DFT results

[PBEsol] BaMg2Bi2 (space group No. 164): volume = 33.3 Å3/atom; vs expt.: volume 33.63 Å³/atom (diffraction)
[PBEsol] Ti3Hf2CrN6 (space group No. 174), on the lattice of Ti3CrMo2N6 (remark: doubtful): N(E) within ~0.4 eV of EF = 0.501 states/eV per atom
[PBE] HfZr2TiO8 (space group No. 12) (remark: doubtful: it includes the strain energy of another functional's geometry): formation energy = -3.31 eV/atom
[PBE] CsKClI (space group No. 160): bulk modulus = 11 GPa
[PET-OMAD-S (machine-learned potential)] SnSi5 (space group No. 164) (remark: without LO-TO splitting): top zone-centre optical mode = 469 1/cm
[r2SCAN] SnGe2O6 (space group No. 5), -1.2% biaxial strain in the (001) plane: volume = 14.4 Å3/atom
[PBEsol] CdHgBe2S4 (space group No. 156), -0.75% uniaxial strain along [0001]: mean strain normal to the load axis = 0.283 %
[r2SCAN] NbSn3S8, two-dimensional crystal: WF = 5.98 eV
[r2SCAN] MoNbTi2O8 (space group C2/m), -3% biaxial strain in the (010) plane (remark: doubtful): ΔE vs. the undeformed cell = 25.99 meV atom⁻¹, half-trace of the in-plane stress tensor (compression negative) = -12.11 GPa
[LDA] Sn2Si2CGe3 (space group R3m), at 3 GPa: N(E) within ~0.2 eV of EF = 0.208 states/eV per atom
[PBEsol] double perovskite Sr2NiTeO6 (space group C2/m), on the lattice of Sr2ZnTeO6: highest spin magnetic moment among all atomic sites = 1.574 μ_B
[PET-OMat-S (machine-learned potential)] Hf3CoPd2Ge3 (space group Amm2): volume = 16.5 Å3/atom
[r2SCAN] CsHgAs3O6 (space group No. 146), -1% biaxial strain in the (0001) plane: electron effective mass = 0.95 mₑ
[PW91] cubic Laves phase LaAl2 (space group No. 227): N(E) within ~0.2 eV of EF = 0.634 states/eV per atom
[PET-OMat-S+D3(BJ) (machine-learned potential)] WMoS2Se2 (space group No. 187): volume = 18.7 Å3/atom
[LDA] defect chalcopyrite HgGa2Se4 (space group No. 82), -1.5% uniaxial strain along [001]: electron effective mass = 0.10 mₑ